Simulation summary

PBEsol gives In6P2As3Sb (P3m1) (+2% biaxial strain in the (0001) plane) an average volume per atom of 23 A^3/atom.
MACE-MPA-0 (machine-learned potential) gives W2CoAl5 (P4/mmm) an average volume per atom of 14 A^3/atom.
PBEsol gives CrMnB8 (C2/m) ((001) biaxial strain, ε = +1%) an average volume per atom of 7 A^3/atom.
PBEsol gives Ba3SrTe4 (Pm-3m) an average volume per atom of 41 A^3/atom.
rev-vdW-DF2 gives WMoSTe3 (P3m1) (+2.4% axial strain in the [1-100] direction) an average volume per atom of 24 A^3/atom.
Experimentally, GeO2 (P42/mnm) has a volume of 9.22 Å³/atom (diffraction). PBE gives GeO2 (I41/amd) an average volume per atom of 11 A^3/atom.
Stillinger-Weber (force field) predicts that CdZn6Se3Te4 (R3m) ((0001) biaxial strain, ε = +3%) has an average volume per atom of 27 A^3/atom.
When LiAg3Ir2O6 (C2/m) is measured, the volume is 12.60 Å³/atom (298 K, diffraction). MACE-MPA-0 (machine-learned potential) predicts that LiAg3Ir2O6 (C2/m) has an average volume per atom of 13 A^3/atom.
Experimentally, unstrained SiC (F-43m) has a volume of 10.35 Å³/atom (diffraction). PBEsol predicts that 3C-SiC ((111) biaxial strain, ε = +3%) has an average volume per atom of 11 A^3/atom.
As measured, MoN (P63mc) has a volume of 10.01 Å³/atom (diffraction). PET-MAD-S 1.6 (machine-learned potential) predicts that B1-MoN (Fm-3m) has an average volume per atom of 10 A^3/atom.
PET-MAD-S 1.6 (machine-learned potential) predicts that NbV2Si6 (C2/m) has an average volume per atom of 13 A^3/atom.
Experimentally, BeSiN2 (Pna21) has a volume of 8.36 Å³/atom (diffraction). r²SCAN gives wurtzite-derived BeSiN2 an average volume per atom of 8 A^3/atom.